Computed values

We ran HSE06 hybrid DFT on V3S2Te4 (space group P3m1, no. 156) (remark: doubtful: it includes the strain energy of another functional's geometry) and found that its formation energy per atom is -0.58 eV per atom.
We ran HSE06 hybrid DFT on BaIrGa2 (space group Cmcm) (remark: doubtful: it includes the strain energy of another functional's geometry) and found that its formation energy per atom is -0.60 eV per atom.
When Ca2Ti2SnO8 (space group C2/m) is calculated with r2SCAN+rVV10, the formation energy per atom is -3.10 eV per atom.
We ran SevenNet-0 (machine-learned potential) on AuFe4Ti5 (space group P4/mmm, no. 123) and found that its formation energy per atom is -0.46 eV per atom.
When Sn7Pd3 (space group Im-3m, no. 229) is calculated with SevenNet-l3i5 (machine-learned potential), the formation energy per atom is -0.34 eV per atom.
When Cs4CdIn2Cl12 (space group R-3m) is calculated with rSCAN (remark: doubtful: it includes the strain energy of another functional's geometry), the formation energy per atom is -1.81 eV per atom.
We ran DFT (PBEsol) on PtPdRb2O4 (space group P1, no. 1) (remark: doubtful: it relaxed to a cell whose proportions differ from the given one's by over 8%) and found that its formation energy per atom is -0.96 eV per atom.
When ZnMgPb2Se4 (space group Pm, no. 6) is calculated with PET-OMat-S (machine-learned potential), the formation energy per atom is -0.68 eV per atom.
We ran r2SCAN-L on AuPd5C2 (space group C2, no. 5) (remark: doubtful: it includes the strain energy of another functional's geometry) and found that its formation energy per atom is 0.26 eV per atom.
We ran r2SCAN meta-GGA on SnPb3Te3S (space group Cm, no. 8) and found that its formation energy per atom is -0.47 eV per atom.
We ran TM on CoCrF6 (space group R-3, no. 148) (remark: doubtful: it includes the strain energy of another functional's geometry) and found that its formation energy per atom is -2.35 eV per atom.
We ran PET-OMat-S (machine-learned potential) on Zn2MgCa3N2As2 (space group Pm, no. 6) and found that its formation energy per atom is -0.76 eV per atom.
When zirconium dialuminide (space group I41/amd, no. 141) is calculated with PET-OMat-S (machine-learned potential), the formation energy per atom is -0.52 eV per atom. As measured, ZrAl2 (P63/mmc) has a formation enthalpy of -147 kJ/mol (give or take 0.024, at 298 K, from a review of thermodynamic studies).
When TaMnIr6 (space group P4/mmm) is calculated with DFT (PBEsol), the formation energy per atom is -0.40 eV per atom.
We ran PET-OMat-S (machine-learned potential) on Sn3GaIn4Zr8 (space group I4/mmm, no. 139) and found that its formation energy per atom is -0.38 eV per atom.
We ran PET-OMat-S (machine-learned potential) on Ni3Te2 (space group Cmcm, no. 63) and found that its formation energy per atom is -0.12 eV per atom.
We ran DFT-LDA on LaYAl2O6 (space group Pmma) (Pmma order with 33% unlike pairs) (remark: doubtful: it includes the strain energy of another functional's geometry) and found that its formation energy per atom is -3.66 eV per atom.
We ran rVV10 on C22H12Se4 (space group P-1, no. 2) and found that its formation energy per atom is 0.04 eV per atom.
We ran HSE06 hybrid DFT on MnTl2SiS4 (space group I-42m, no. 121) and found that its formation energy per atom is -0.76 eV per atom.
We ran MACE-MPA-0+D3(BJ) (machine-learned potential) on Te4As3PS2 (space group Cm) and found that its formation energy per atom is -0.01 eV per atom.
When IrTi2WO8 (space group Cmm2, no. 35) is calculated with r2SCAN meta-GGA, the formation energy per atom is -2.46 eV per atom.
We ran PET-OMat-S (machine-learned potential) on Co3Ir3Ta2 (space group Pm, no. 6) and found that its formation energy per atom is -0.46 eV per atom.
We ran SevenNet-0 (machine-learned potential) on Pt3AuY2 (space group P4mm, no. 99) and found that its formation energy per atom is -0.98 eV per atom.
When HgPtF6 (space group R-3) is calculated with r2SCAN meta-GGA (remark: doubtful: it includes the strain energy of another functional's geometry), the formation energy per atom is -1.57 eV per atom.
We ran r2SCAN meta-GGA on GaB3NPAs2 (space group Cm, no. 8) and found that its formation energy per atom is -0.08 eV per atom.
We ran DFT (PBEsol) on Al4InBAs6 (space group P3m1, no. 156) and found that its formation energy per atom is -0.19 eV per atom.
When Ni4Pt3 (space group R3, no. 146) is calculated with AM05 (remark: doubtful: it includes the strain energy of another functional's geometry), the formation energy per atom is -0.04 eV per atom.
We ran MACE-MPA-0 (machine-learned potential) on Pt2BaSb2 (space group I4/mmm, no. 139) and found that its formation energy per atom is -0.74 eV per atom.
We ran DFT-LDA on ZrSr2O2Se2 (space group I4/mmm, no. 139) and found that its formation energy per atom is -2.74 eV per atom.
When SnAu5As2 (space group Immm, no. 71) is calculated with r2SCAN meta-GGA, the formation energy per atom is 0.13 eV per atom.
We ran PET-OMat-S (machine-learned potential) on B4P2AsSb (space group P3m1, no. 156) and found that its formation energy per atom is 0.01 eV per atom.
When ZrHf5O3 (space group R3, no. 146) is calculated with SCAN (remark: doubtful: it includes the strain energy of another functional's geometry), the formation energy per atom is -1.91 eV per atom.